First-principles data

r2SCAN meta-GGA predicts that intermetallic Ir2NiCuAl2 in P4mm, No. 99 (-1.2% uniaxial strain along [110]) has an a of 2.953 Å, a cell length c of 17.39 Å, a volumetric mass density of 12.28 g/cm3, an average nearest-neighbor distance of 2.503 Å, a minimum first-shell coordination distance d_min of Ni of 2.439 Å and a largest Ni–ligand distance in the first coordination shell of 2.953 Å. r2SCAN meta-GGA predicts that intermetallic Co3Zn in R-3m, No. 166 (remark: doubtful: it includes the strain energy of another functional's geometry) has an E_form of 0.02 eV per atom. HSE06 hybrid DFT gives NbRu2Al in Pm-3m (remark: doubtful: it includes the strain energy of another functional's geometry) an E_form of -0.84 eV per atom. HSE06 hybrid DFT predicts that Ba4N2S in Fd-3m, No. 227 has a computed VBM–CBM gap of 1.51 eV. WC predicts that intermetallic Sr2Pd2Al in Fdd2, No. 43 has a computed VBM–CBM gap of 0.00 eV. HSE06+D3(BJ) gives tetraphosphorus nonasulfide in P2_1/c, No. 14 (-1% uniaxial strain along [100]) a volume of 23.6 A^3/atom. In the lab, unstrained P4S9 (P21/c) shows a volume of 25.03 Å³/atom (diffraction). HSE06 hybrid DFT gives intermetallic CuIrNiAl in Pmmm, No. 47 an E_form of -0.45 eV per atom. HSE06 hybrid DFT predicts that the lanthanum palladium arsenide LaPdAs in I4_1md, No. 109 has a computed VBM–CBM gap of 0.00 eV. HSE06 hybrid DFT gives intermetallic TaTcIrGa in P4_2/mmc, No. 131 a mean density of states in a window of roughly ±0.2 eV centred on EF of 0.061 states/eV per atom. DFT (PBEsol) predicts that TiSi3TaC5 in P3m1, No. 156 has a mean density of states in a window of roughly ±0.2 eV centred on EF of 0.306 states/eV per atom. PET-MAD-S 1.6+D3(BJ) (machine-learned potential) predicts that C4H4AlI3N2 in P-1, No. 2 (remark: without LO-TO splitting) has a maximum zone-center phonon frequency (no LO-TO splitting) of 3181 1/cm. TASK gives strontium hafnium selenide in Amm2, No. 38 (on the lattice of BaHfSe3) a median energy of optical transitions of 4.514 eV. PET-OMat-S (machine-learned potential) gives the gold boride Au4B in R-3m, No. 166 (-1.6% biaxial strain in the (0001) plane) a strain energy Es of 3.666 meV per atom and a mean in-plane stress σ∥ (positive = tensile) of -2.013 GPa. DFT (PBEsol) gives the potassium ruthenium oxide KRuO3 in P2_1/c, No. 14 (-0.5% biaxial strain in the (001) plane) (remark: doubtful: the cell isn't fully relaxed) a highest spin magnetic moment among all atomic sites of 0.110 μB, a strain energy Es of 0.250 meV per atom and a mean in-plane stress σ∥ (positive = tensile) of -0.044 GPa. rev-vdW-DF2 gives YAl6BN8 in P3m1 (remark: doubtful: it includes the strain energy of another functional's geometry) an E_form of -1.32 eV per atom. r2SCAN meta-GGA gives FePdNi in P-6m2 a volume of 12.7 A^3/atom. HSE06 hybrid DFT gives the mercury magnesium telluride Hg2Mg3Te5 in R3m, No. 160 an E_form of -0.73 eV per atom. HSEsol predicts that intermetallic Zr2IrRu3 in R-3m, No. 166 (+1.5% biaxial strain in the (0001) plane) has a computed VBM–CBM gap of 0.00 eV. HSE06 hybrid DFT gives intermetallic Nb3VAu2 in C2/m, No. 12 a mean density of states in a window of roughly ±0.4 eV centred on EF of 0.519 states/eV per atom. r2SCAN meta-GGA gives intermetallic YCoZn4 in F-43m, No. 216 a median energy of optical transitions of 1.862 eV. PET-MAD-S 1.6 (machine-learned potential) gives tetragonal caesium lead bromide (-1% uniaxial strain along [001]) a volume of 40.5 A^3/atom. As measured, unstrained CsPbBr3 (Pnma) has a volume of 39.83 Å³/atom (diffraction). DFT (PBEsol) gives K2Ag2TiS4 in C2 a net magnetization of 0.03 μB per atom. MACE-MPA-0 (machine-learned potential) predicts that intermetallic TaMoCo3Cu in R3m, No. 160 has an E_form of 0.01 eV per atom. DFT (PBEsol) predicts that scheelite-type LuVO4 in I41/a (+1.6% biaxial strain in the (001) plane, other dimensions held) has an electron band mass of 2.07 m₀. SevenNet-0 (machine-learned potential) predicts that intermetallic TiNi4Al5 in P4/mmm, No. 123 has a Hill shear modulus of 36.79 GPa, an E_VRH of 102.8 GPa, a C11 of 189.9 GPa, a C12 of 157.2 GPa, a C13 of 153.2 GPa and a C33 of 188.0 GPa. DFT-LDA gives C20H20S2 in P-1, No. 2 (at 2 GPa) a computed VBM–CBM gap of 2.42 eV. HSE06 hybrid DFT gives Li2CdSiSe2Te2 in Fmm2 a volume of 27.1 A^3/atom. MACE-MPA-0 (machine-learned potential) predicts that LaScOTe2 in P4/nmm, No. 129 has an E_form of -2.15 eV per atom. PET-OMat-S (machine-learned potential) predicts that Ba2Pd3SiZn4 in C222, No. 21 has a volume of 21.6 A^3/atom. DFT (PBEsol) gives Ga3Al2P4As in R3m, No. 160 a computed VBM–CBM gap of 1.09 eV. r2SCAN meta-GGA predicts that TiAl7 in Fm-3m (remark: doubtful) has a Debye temperature from elastic wave velocities of 477.5 K. EAM (force field) gives intermetallic MoFe3 in Pmmn, No. 59 (remark: doubtful: it relaxed to a cell whose proportions differ from the given one's by over 8%) a volume of 12.3 A^3/atom.